r²SCAN predicts that NaFe<sub>4</sub>Sb<sub>12</sub> (No. 1) (remark: the magnetic order is undecided) has a largest atomic moment of 2.72 μB, a magnetisation of 0.03 T, a size of the spin polarisation at Fermi level of 13 % and a lead of parallel spins over the best other order of -23 meV per magnetic atom. When NaFe4Sb12 (Im-3) is measured, the ordered moment is 0.25 μB (for Fe).
r2SCAN+U gives Cu<sub>2</sub>ThO<sub>4</sub> (No. 134) a volume of 12 Å³ per atom.
r²SCAN gives Ru<sub>2</sub>WO<sub>6</sub> (No. 14) a largest atomic moment of 0.40 μB, a magnetisation of 0.00 T and a lead of parallel spins over the best other order of -16 meV per magnetic atom.
r²SCAN gives Sr<sub>2</sub>Zn<sub>2</sub>SiN<sub>4</sub> (No. 121) a formation energy of -0.6 eV per atom.
r2SCAN+rVV10 predicts that BiTi<sub>2</sub>O<sub>6</sub> (No. 15) has a formation energy of -2.6 eV per atom.
r²SCAN gives CuSc<sub>2</sub>O<sub>4</sub> (No. 14) a largest atomic moment of 0.65 μB, a magnetisation of 0.00 T and a lead of parallel spins over the best other order of -4 meV per magnetic atom.
r2SCAN+rVV10 gives GaTiAsO<sub>6</sub> (No. 163) a volume of 9 Å³ per atom.
r²SCAN gives Mg<sub>2</sub>MoO<sub>5</sub> (No. 2) a formation energy of -2.6 eV per atom.
r2SCAN+rVV10 predicts that CuSeO<sub>3</sub> (No. 2) has a calculated band gap of 1.0 eV. Experiment gives CuSeO3 (phase not stated) a band gap of 3.9 eV.
r2SCAN+rVV10 gives Ni<sub>2</sub>Sb<sub>2</sub>Te<sub>5</sub> (No. 12) a formation energy of -0.1 eV per atom.
r2SCAN+rVV10 gives the KTiTe<sub>2</sub> (11-20) surface (No. 166) a surface energy of 0.4 J/m².
r2SCAN+U gives IrVO<sub>3</sub> (No. 4) a magnetic moment of 0.2 μB per atom.
r²SCAN predicts that ZrSi<sub>2</sub>N<sub>4</sub> (No. 4) has a volume of 11 Å³ per atom.
r²SCAN gives Cr<sub>3</sub>In (No. 71) a density of 7.03 g/cm³, a cohesive energy of 3.08 eV/atom and a states at Fermi level of 0.238 per eV per atom.
r2SCAN+U predicts that Mo<sub>2</sub>O<sub>5</sub> (No. 2) has a magnetic moment of 0.0 μB per atom.
r²SCAN predicts that SrTiO (No. 164) has a formation energy of -1.5 eV per atom.
r2SCAN+rVV10 gives BiCu<sub>4</sub>O<sub>3</sub> (No. 2) a volume of 13 Å³ per atom.
r2SCAN+rVV10 gives BiScSnO<sub>5</sub> (No. 11) a calculated band gap of 3.5 eV.
r²SCAN predicts that VFe2B4 (Immm) has a density of 6.13 g/cm³, a cohesive energy of 6.02 eV/atom and a states at Fermi level of 0.379 per eV per atom.
r²SCAN gives the ZrMn<sub>2</sub>Fe<sub>6</sub> (211) surface (No. 141) a surface energy of 2.1 J/m².
HSE gives SrYMgZr<sub>2</sub>N<sub>5</sub> (No. 160) a calculated least direct gap of 2.04 eV.
r²SCAN predicts that cubic MoC has a volume of 10 Å³ per atom.
r²SCAN gives Ba3Mn4Zn4As4Te5 (P-4m2) a bulk modulus of 48 GPa.
r2SCAN+rVV10 gives MgSb<sub>4</sub>Te<sub>4</sub> (No. 164) a density of 6.06 g/cm³, an energy above competing phases of 21 meV/atom, a cohesive energy of 2.84 eV/atom and a states at Fermi level of 0.03 per eV per atom.
r²SCAN predicts that NiPt (I41/amd) has a largest atomic moment of 0.90 μB, a magnetisation of 0.56 T, a size of the spin polarisation at Fermi level of 68 % and a lead of parallel spins over the best other order of 74 meV per magnetic atom. When Ni0.5Pt0.5 (alloy, Fm-3m) is measured, the ordered moment is 0.28 μB (for Ni, magnetic diffuse neutron scattering). When NiPt (disordered, Fm-3m) is measured, the saturation moment per atom is 0.25 μB (disordered, vibrating sample magnetometer).
r²SCAN gives the MgHf<sub>2</sub>O<sub>5</sub> (110) surface (No. 63) a surface energy of 1.0 J/m².
r2SCAN+rVV10 predicts that In<sub>7</sub>GaP<sub>8</sub> (No. 216) has a calculated band gap of 1.0 eV.
r²SCAN gives Sr<sub>8</sub>Mo<sub>6</sub>O<sub>21</sub> (No. 1) a magnetic moment of 0.0 μB per atom.
r²SCAN predicts that the Ti<sub>3</sub>W<sub>5</sub>Co<sub>2</sub> (105) surface (No. 123) has a surface energy of 2.8 J/m².
r2SCAN+rVV10 gives ZrSnW<sub>2</sub>N<sub>6</sub> (No. 123) a magnetic moment of 0.0 μB per atom.
r²SCAN gives BaSm<sub>2</sub>MnHPO<sub>2</sub>F<sub>2</sub> (No. 160) a bulk modulus of 83 GPa.
r²SCAN predicts that FeBe<sub>3</sub> (No. 59) has a magnetic moment of 0.0 μB per atom.